Compound, Symmetry, Functional, Volume [Å³/atom], measured
ZrTiO4, I41/a, r2SCAN+rVV10, 10.7, -
ordered Hf0.75Zr0.25O2, "P1, #1", r²SCAN, 11.6, -
Y10AuP5S4, "P4/mmm, #123", r²SCAN, 22.4, -
CuAu-I Ga0.5Al0.5As, -, r2SCAN+rVV10, 22.6, -
Y2Ti4O11, "R-3c, #167", r²SCAN, 10.9, -
BaNi2Ge, P63/mmc, r²SCAN, 20.5, -
Zn2AuAlSe4, I-42m, r²SCAN, 23.4, -
HgGe3Si4As2, "P-3m1, #164", r2SCAN+rVV10, 23.2, -
NbGaAl4, P6322, r²SCAN, 16.0, -
LaAg2Ti2NbO9, "Fmmm, #69", r2SCANh, 11.7, -
AgBi4Rh7SnSe11, "R3, #146", r2SCAN+rVV10, 20.3, -
wurtzite InN, -, r2SCAN+rVV10, 15.5, volume = 15.39 Å³/atom (diffraction)